DFT results

With TM, we obtain for HfRu2Si2 (I4/mmm, no. 139) a V/N of 15.2 Å^3/atom. With PBEsol, we obtain for Ti4PbGe (P-6m2, no. 187) a V/N of 16.9 Å^3/atom. With SevenNet-0+D3(BJ) (machine-learned potential), we obtain for TlRbHgTe (F-43m) a V/N of 34.6 Å^3/atom. Calculations on Y2CuZnP2O2 (P-4m2) with HSE06 yield a V/N of 15.9 Å^3/atom. With rVV10, we obtain for ordered Zr0.5Ti0.5VS4 (C2/m, no. 12) a V/N of 19.5 Å^3/atom. Calculations on hexagonal perovskite barium nickelate (under uniaxial strain of -3% in the [0001] direction) with HSE06 yield a V/N of 12.9 Å^3/atom. In experiments on unstrained BaNiO3 (P63/mmc), the volume is 13.20 Å³/atom (diffraction). With r2SCAN+D3(BJ), we obtain for K2RuO2Cl4 (I4/mmm, no. 139) a V/N of 22.7 Å^3/atom. With LAK, we obtain for Y3TiRu4 (P4/mmm) a V/N of 19.2 Å^3/atom. Calculations on La3Y2LuSb3Bi3 (Cm) with PBEsol yield a V/N of 31.6 Å^3/atom. With TM, we obtain for LaPd4Zn (Cmmm, no. 65) (-4.5% equibiaxial strain in (100)) a V/N of 17.1 Å^3/atom. With PBEsol, we obtain for ordered Cs1.5KLi0.5Sb (R-3m, no. 166) a V/N of 40.2 Å^3/atom. Calculations on YNi3Au2 (P6/mmm, no. 191) with r2SCAN+rVV10 yield a V/N of 15.8 Å^3/atom. Calculations on KPbTlBr6 (P312) with PBEsol yield a V/N of 37.4 Å^3/atom. With r2SCAN, we obtain for fluorite calcium fluoride (under uniaxial strain of -1.5% in the [111] direction) a V/N of 13.4 Å^3/atom. When unstrained CaF2 (Fm-3m) is measured, the volume is 13.50 Å³/atom (100 K, diffraction). With OFR2, we obtain for KY2NbO6 (R3, no. 146) a V/N of 14.4 Å^3/atom. Calculations on Cu3Au-type ZrPt3 (+0.75% equibiaxial strain in (001)) with PBEsol yield a V/N of 16.1 Å^3/atom. Experiment gives unstrained ZrPt3 (Pm-3m) a volume of 15.88 Å³/atom (diffraction). With PBEsol, we obtain for BaRhCoAs2 (I-4m2) a V/N of 19.7 Å^3/atom. Calculations on ordered Zr0.5Ti0.5S2 (P-3m1, no. 164) (-2.25% equibiaxial strain in (0001)) with rev-vdW-DF2 yield a V/N of 20.0 Å^3/atom. Calculations on Pd5In (P-6m2, no. 187) with r2SCAN yield a V/N of 16.0 Å^3/atom. With r2SCAN, we obtain for Ti2Cu3 (C2/m, no. 12) a V/N of 13.6 Å^3/atom. In experiments on Ti2Cu3 (I4/mmm), the volume is 13.77 Å³/atom (diffraction). Calculations on Ca2NiPtGa (Imm2, no. 44) (pressure: 3 GPa) with r2SCAN yield a V/N of 19.4 Å^3/atom. With WC, we obtain for Na2LaScSeS3 (Pm) (+2% biaxial strain in the (010) plane) a V/N of 24.0 Å^3/atom. Calculations on AgGaSeTe (I2_12_12_1, no. 24) with r2SCAN yield a V/N of 27.7 Å^3/atom. With r2SCAN+D3(BJ)+SOC, we obtain for bismuth selenobromide (BiSeBr) (P6_3mc, no. 186) (+2.25% equibiaxial strain in (0001)) a V/N of 32.4 Å^3/atom.